First-principles data

compound & symmetry & case & method & remark & result & lab value \\
\hline
AlAgMg & Imma & - & HISS & - & density of electronic states g(E) within roughly 0.4 eV on either side of the Fermi level 0.213 states/eV per atom; maximum zone-centre phonon frequency ω$_{max}$ of the modelled cell 402.9 cm^-1 & - \\
SnZnCa & C2/m & - & PBEsol & without LO-TO splitting & highest phonon wavenumber at q = 0 (without LO–TO splitting) 196 cm^-1 & - \\
Al$_2$CuCo$_3$ & P4mm & -3% (001) biaxial strain & HSE06 & doubtful: the cell isn't fully relaxed & computed band-gap energy 0.00 eV & - \\
CrReB$_2$ & Amm2 & - & r2SCAN & - & density of electronic states g(E) within roughly 0.2 eV on either side of the Fermi level 0.569 states/eV per atom; mean carrier speed at the Fermi energy 4.473 10⁵ m/s & - \\
BSe & Fmm2 & - & LDA & - & computed band-gap energy 1.70 eV & - \\
Zn6SeSTe4 & I222 & (010) biaxial strain, ε∥ = -2.4%, ε⊥ = 0 & r2SCAN+rVV10 & - & strain energy E$_s$ 13.42 meV/atom; mean biaxial stress (tension positive) -4.075 GPa & - \\
NiFe$_5$ & P4/mmm & -3% [001] uniaxial strain & LDA & not the ground state & net magnetic moment μ 2.17 μB/atom & - \\
Zr$_2$Hf$_2$S$_3$Se$_5$ & P3m1 & - & r2SCAN+D3(BJ) & - & lowest optical phonon frequency at Γ (imaginary shown as negative) 15.48 cm^-1 & - \\
K4Li4Te3Se & Pm & - & optPBE-vdW & - & V/N 28.1 Å3/atom & - \\
Cu$_2$LuLaO$_2$S$_2$ & P4mm & - & DSH+SOC & - & computed minimum direct energy gap 2.925 eV & - \\
PtCoRuW & Pmmm & at the lattice parameters of WRuCoNi & r2SCAN & - & lowest optical phonon frequency at Γ (imaginary shown as negative) 103.6 cm^-1 & - \\
SrCaAuCu & Amm2 & - & HSE06 & doubtful: it includes the strain energy of another functional's geometry & E$_f$ -0.41 eV per atom & - \\
CoFBr & P2$_1$/m & - & HSE06 & - & net magnetic moment μ 1.00 μB/atom & - \\
Ti$_3$Se$_3$S$_2$Te & P1 & - & rVV10 & - & lowest optical phonon frequency at Γ (imaginary shown as negative) 88.44 cm^-1 & - \\
BiZn$_2$S & R-3m & - & HSE06 & - & computed band-gap energy 0.00 eV & - \\
AlGaB$_2$N$_4$ & R3m & +1% (0001) biaxial strain & PBEsol & - & computed minimum direct energy gap 3.530 eV & - \\
Na$_3$Fr$_2$Br$_2$Cl$_3$ & Cm & - & PBEsol & - & orientationally averaged electronic relative permittivity ε$_r$,∞ 2.749; directionally averaged long-wavelength refractive index 1.658 & - \\
Ag$_2$CaSr & Amm2 & - & LDA & - & E$_f$ -0.31 eV per atom & - \\
AuAgSrBaO$_4$ & P-1 & - & r2SCAN+D4 & doubtful & orientationally averaged electronic relative permittivity ε$_r$,∞ 7.226; directionally averaged long-wavelength refractive index 2.688 & - \\
CuInSiSe4 & I-4 & - & PET-MAD-S 1.6 (machine-learned potential) & - & polycrystalline shear modulus in the Voigt-Reuss-Hill approximation 20.54 GPa; polycrystalline Young's modulus (Hill) 52.30 GPa; single-crystal elastic constant C11 57.27 GPa; single-crystal elastic constant C12 21.32 GPa; single-crystal elastic constant C13 33.67 GPa; single-crystal elastic constant C33 56.62 GPa & - \\
Ti2Ag & I4/mmm & - & PBEsol & - & room-temperature resistivity 25.1 micro-ohm cm & - \\
NbTaCa$_4$N$_6$ & C2 & - & r2SCAN & - & static dielectric constant 66.9 & - \\
SiS$_2$ & Pnnm & - & r2SCAN & without LO-TO splitting & highest phonon wavenumber at q = 0 (without LO–TO splitting) 534 cm^-1 & SiS2 (bulk chain structure of edge-sharing tetrahedra, Ibam): highest zone-centre phonon = 630 cm⁻¹ (Raman) \\
Al$_7$InN$_5$AsP$_2$ & Pm & +2% [010] uniaxial strain & SOGGA11 & - & lowest optical phonon frequency at Γ (imaginary shown as negative) 70.24 cm^-1 & - \\
NiMo$_3$Ta$_2$ & R-3m & - & PET-OMat-S (machine-learned potential) & - & incompressibility 214 GPa & - \\
Ag$_2$Sr$_2$PAs & P-6m2 & - & HSE06 & - & V/N 24.3 Å3/atom & - \\
LaRhSi2 & R-3m & - & LDA & - & density of electronic states g(E) within roughly 0.2 eV on either side of the Fermi level 0.434 states/eV per atom; mean carrier speed at the Fermi energy 4.289 10⁵ m/s & - \\
V$_2$SrO$_6$ & C2/m & - & r2SCAN+D3(BJ) & - & static dielectric constant 22.6 & - \\
hexagonal ZrO & P-62m & - & HSE06 & - & computed band-gap energy 0.00 eV & - \\
AlRh$_2$La$_2$Si & P4mm & - & HSE06 & - & lowest optical phonon frequency at Γ (imaginary shown as negative) 95.62 cm^-1 & - \\
NiFeMn$_2$ & Pmm2 & - & LDA & - & lowest optical phonon frequency at Γ (imaginary shown as negative) 147.1 cm^-1 & - \\
L10 PtV & - & - & HSE06 & - & mean carrier speed at the Fermi energy 8.873 10⁵ m/s & - \\